formula; symmetry; system; method; remark; result; observed
BN; Fmm2; -; GW (G0W0@PBE); -; calculated minimum direct energy gap 6.221 eV; BN (hexagonal (layered), P63/mmc): smallest direct gap 6.42 eV (film, 300 K, photocurrent excitation spectroscopy)
Ag₂ZnSiSe₄; P-3m1, No. 164; -; MACE-MPA-0 (machine-learned potential); doubtful: it includes the strain energy of another functional's geometry; formation energy -0.11 eV atom⁻¹; -
CHf3O8; R3m; -; MACE-MPA-0 (machine-learned potential); without LO-TO splitting; highest optical phonon frequency at Γ 1048 cm⁻¹; -
Cd₃Cu₃P₄; P-42m, No. 111; at 6 GPa; DFT-PBE; doubtful; average DOS within approximately ±0.2 eV of the Fermi level 0.487 states/eV per atom; -
WMoO₆; I4/mmm, No. 139; -0.75% biaxial strain in the (100) plane; SevenNet-l3i5 (machine-learned potential); -; "energy relative to the unstrained structure 1.970 meV atom⁻¹; average of the two in-plane principal stresses (tension taken as positive) -2.953 GPa"; -
anatase-type ZrO2; I41/amd; +1% uniaxial strain along [001], other dimensions held; rigid-ion Morse (force field); -; "energy relative to the unstrained structure 1.009 meV atom⁻¹; axial stress under uniaxial loading (tensile positive) 2.266 GPa"; -
Al₂PAs; P-4m2, No. 115; P-4m2 order with 22% unlike pairs; DFT (LDA); doubtful: it includes the strain energy of another functional's geometry; formation energy -0.55 eV atom⁻¹; -
α-quartz silica; P3₂21, No. 154; -3% biaxial strain in the (0001) plane; BKS (force field); without LO-TO splitting; highest optical phonon frequency at Γ 1230 cm⁻¹; unstrained SiO2 (P3221): highest zone-centre phonon 1157 cm⁻¹ (1.5 K, infrared reflectivity fit)
GeBi2Sb2S7; P3m1; -; rVV10; -; electron effective mass m* 0.22 m0; -
Sc5InN6; P2/m; -; DFT-PBE; doubtful: it includes the strain energy of another functional's geometry; formation energy -1.53 eV atom⁻¹; -
YSn3; Fm-3m; on the lattice of YCd3; SevenNet-0 (machine-learned potential); -; frequency of the lowest Γ-point optical mode (negative values denote imaginary frequencies) 57.87 cm⁻¹; -
Pb₂HfTiO₆; P4/mmm, No. 123; -; DFT-PBEsol; without LO-TO splitting; highest optical phonon frequency at Γ 751 cm⁻¹; -